DFT results

* Ca2NH (P-3m1): DFT-PBE density 2.399 g/cm³, mean distance to the nearest neighbour 2.477 Å, lattice constant a 3.511 Å, lattice constant c 6.171 Å, mean distance from the H site to its 6 nearest neighbours 2.713 Å
* GeBiSbTe4, 2D sheet: DFT (r2SCAN) (remark: doubtful) electron affinity 4.25 eV
* Ga6AsSb5 (Cm, no. 8): PET-MAD-S 1.6 (machine-learned potential) volume 27.8 Å³ per atom
* La2Ag4ZnGa (R-3m, no. 166): DFT-PBE formation energy -0.24 eV per atom
* MoAg (R-3m), on the lattice of MoCu: DFT-PBEsol density of states within about 0.2 eV of the Fermi level 0.650 states/eV per atom, mean Fermi velocity 6.686 10⁵ m/s, shear modulus (Hill average) 89.20 GPa, Young's modulus (Hill average) 248.3 GPa, elastic constant C11 522.0 GPa, elastic constant C12 397.4 GPa
* ZrSSe, 2D sheet: HSEsol (remark: doubtful) ionization potential 6.26 eV
* GeSi2O6 (C222, no. 21): DFT (LDA) volume 14.2 Å³ per atom
* GaAlP2 (Pmn21, no. 31), (001) plane strained biaxially by +1.5%: DFT-PBEsol energy relative to the unstrained cell 3.560 meV/atom, mean in-plane stress, positive in tension 1.905 GPa
* NbMo2CrN4 (P2/m), -1.5% biaxial strain in the (100) plane: DFT-PBE density of states within about 0.2 eV of the Fermi level 0.530 states/eV per atom, spin polarisation near the Fermi level -1.69 %, largest spin moment on one atom 0.520 μB, energy relative to the unstrained cell 9.367 meV/atom, mean in-plane stress, positive in tension -9.909 GPa
* BaCa2S3 (P-3m1, no. 164), cell parameters taken from BaSr2S3: DFT-PBEsol (remark: without LO-TO splitting) highest zone-center phonon frequency 265 cm⁻¹
* LiTaO3 (P4/mbm, no. 127): MACE-MPA-0+D3(BJ) (machine-learned potential) volume 11.4 Å³ per atom [expt.: LiTaO3 (R3c): volume 10.57 Å³/atom (293 K, diffraction)]
* C, 2D sheet, uniaxial ε = +1.5% along the shortest lattice translation: GFN1-xTB (tight binding) (remark: without LO-TO splitting) highest zone-center phonon frequency 1477 cm⁻¹
* SnPt2S6 (P-3m1, no. 164): PBE+D3(BJ) lowest optical phonon at the zone centre (negative if imaginary) 30.42 cm⁻¹
* LaYNb2O8 (I-4), on the lattice of LaScNb2O8: AM05 hole mass (harmonic mean over directions) 1.803 m_e
* Cd2SSe (P-4m2, no. 115): DFT-PBEsol bulk modulus 62 GPa
* Fe2CoNi (Pmmm, no. 47): DFT-PBE net magnetic moment 1.65 μB per atom